First-principles data

r2SCAN gives Ba2ScBiO6 (barium scandium bismuth oxide) (Fm-3m, no. 225) a volume of 14.7 Å³/atom.
SevenNet-l3i5 (machine-learned potential) gives B1-MoN (Fm-3m) a volume of 10.3 Å³/atom. In experiments on MoN (P63mc), the volume is 10.01 Å³/atom (diffraction).
OFR2 predicts that YTiB4 (yttrium titanium boride) (P6/mmm, no. 191) has a volume of 10.1 Å³/atom.
PBEsol predicts that CaPd2Al intermetallic (Pmmn, no. 59) has a volume of 19.5 Å³/atom.
PBEsol gives Al5InAs6 (aluminum indium arsenide) (P-31m, no. 162) a volume of 18.9 Å³/atom.
MACE-MPA-0 (machine-learned potential) predicts that TaMo3Ru4Au4 intermetallic (Imm2, no. 44) has a volume of 16.0 Å³/atom.
PBEsol predicts that Li2AcAlTeSe2S (P1) has a volume of 23.6 Å³/atom.
PET-OMat-S (machine-learned potential) gives Nb6IrAl (Pm-3) a volume of 17.5 Å³/atom.
PET-OMat-S+D3(BJ) (machine-learned potential) gives magnesium metagermanate (P2_1/m, no. 11) a volume of 12.1 Å³/atom. When MgGeO3 (C2/c) is measured, the volume is 10.88 Å³/atom (293 K, diffraction).
r²SCAN-L predicts that LiCo2Ge (lithium cobalt germanide) (Fm-3m, no. 225) has a volume of 10.8 Å³/atom. In experiments on it, the volume is 11.41 Å³/atom (diffraction).
HSE06 predicts that TaNbRu4Ni2 intermetallic (I4/mmm, no. 139) has a volume of 13.5 Å³/atom.
MACE-MPA-0 (machine-learned potential) predicts that Au2CuSbSe4 (I-42m, no. 121) (P = 1 GPa) has a volume of 25.9 Å³/atom.
r2SCAN gives Cs2AuCdI (P4/nmm) (at 6 GPa) a volume of 32.9 Å³/atom.
PBEsol gives Hg2SnSiAs4 (I-4) (-1% biaxial strain in the (001) plane) a volume of 25.7 Å³/atom.
PET-MAD-S 1.6+D3(BJ) (machine-learned potential) gives YClBr2 (C2/m, no. 12) (+1.5% (001) biaxial strain) a volume of 34.7 Å³/atom.
HSE06 gives La2AlSi (Pmc21) a volume of 27.5 Å³/atom.